{"formula": "hexagonal AsNTi3", "sg": "P63/mmc", "xc": "PET-OMat-S (machine-learned potential)", "volume [Å³ per atom]": 13.9}
{"formula": "tetragonal Ag2BeGeTe4", "sg": "I-42m", "xc": "r2SCAN+SOC", "volume [Å³ per atom]": 28.9}
{"formula": "hexagonal Al6Ge2Ru", "sg": "P-62m", "xc": "r2SCAN+SOC", "volume [Å³ per atom]": 16.4}
{"formula": "tetragonal Ca2N2Pt", "sg": "I4/mmm", "xc": "r2SCAN", "volume [Å³ per atom]": 16.0}
{"formula": "orthorhombic Ba2Cu2In", "sg": "Immm", "xc": "HSEsol", "volume [Å³ per atom]": 28.9}
{"formula": "tetragonal CaCdK2Sb2", "sg": "P-4m2", "case": "-1.2% uniaxial deformation along [100]", "xc": "r2SCAN", "volume [Å³ per atom]": 34.5}
{"formula": "monoclinic CdO5SiSn", "sg": "C2/c", "xc": "MACE-MPA-0+D3(BJ) (machine-learned potential)", "volume [Å³ per atom]": 12.4}
{"formula": "monoclinic ordered Sn2.5Si0.5N4", "sg": "Pm", "xc": "PBEsol", "volume [Å³ per atom]": 15.2}
{"formula": "CuSiAsSe", "sg": "R3m", "xc": "SevenNet-0 (machine-learned potential)", "volume [Å³ per atom]": 21.3}
{"formula": "MgInAlO4", "sg": "R3m", "case": "+2% uniaxial strain along [0001]", "xc": "MACE-MPA-0 (machine-learned potential)", "volume [Å³ per atom]": 11.6}
{"formula": "PbS2", "sg": "I4/mcm", "xc": "PBEsol", "volume [Å³ per atom]": 22.9}
{"formula": "tetragonal BMg3N3", "sg": "P4/mmm", "xc": "B1WC", "volume [Å³ per atom]": 10.5, "measured": "BMg3N3 (P63/mmc): volume 12.46 Å³/atom (diffraction)"}